{"formula": "trigonal In₄Ga₄SSe₇", "sg": "No. 156", "case": "(0001) plane strained biaxially by +0.75%", "xc": "rSCAN", "calculated minimum direct band gap [eV]": 0.791}
{"formula": "BaSrHf2O6", "sg": "Fm-3m", "case": "-3.6% biaxial strain in the (001) plane", "xc": "GW (G0W0@PBE)", "calculated minimum direct band gap [eV]": 5.109}
{"formula": "zinc-blende AlAs", "case": "(110) plane strained biaxially by +0.8%", "xc": "GGA-PBEsol", "calculated minimum direct band gap [eV]": 1.746, "experimental value": "unstrained AlAs (zincblende, F-43m): smallest direct gap = 3.14 eV (300 K, transmission)"}
{"formula": "monoclinic ZnSiN₂", "sg": "No. 14", "case": "(001) plane strained biaxially by -1.5%", "xc": "GGA-PBE", "calculated minimum direct band gap [eV]": 3.249}
{"formula": "tetragonal Ag₅FCl₄", "sg": "No. 139", "case": "(100) plane strained biaxially by +2%", "xc": "GFN1-xTB (tight binding)", "calculated minimum direct band gap [eV]": 1.854}
{"formula": "HfSSe", "sg": "P3m1", "xc": "HSE06@PBE", "calculated minimum direct band gap [eV]": 2.544}
{"formula": "tetragonal MgZnO₂", "sg": "No. 123", "case": "uniaxially strained by -1.6% along [110]", "xc": "GW (G0W0@PBE)", "calculated minimum direct band gap [eV]": 4.071, "experimental value": "MgZnO2 (alloy, P63mc): band gap = 4.5 eV (film)"}
{"formula": "alpha-quartz SiO2", "sg": "P3221", "xc": "GW (G0W0@PBE)", "calculated minimum direct band gap [eV]": 9.075, "experimental value": "SiO2 (P42/mnm): optical gap = 8.75 eV (single crystal, 290 K, optical absorption threshold)"}
{"formula": "tetragonal LiOH", "sg": "No. 129", "xc": "HSE06@PBE", "calculated minimum direct band gap [eV]": 6.149}
{"formula": "LiBiTi2O6", "sg": "Pmm2", "case": "-1.2% uniaxial strain along [100]", "xc": "GGA-PBE", "calculated minimum direct band gap [eV]": 3.089}
{"formula": "CsCl-type CsI", "sg": "No. 221", "xc": "GW (G0W0@LDA)", "calculated minimum direct band gap [eV]": 5.673, "experimental value": "band gap = 6.4 eV"}
{"formula": "wurtzite MgSe", "xc": "HSE", "calculated minimum direct band gap [eV]": 3.650, "experimental value": "MgSe (zincblende, F-43m): band gap = 4.0 eV"}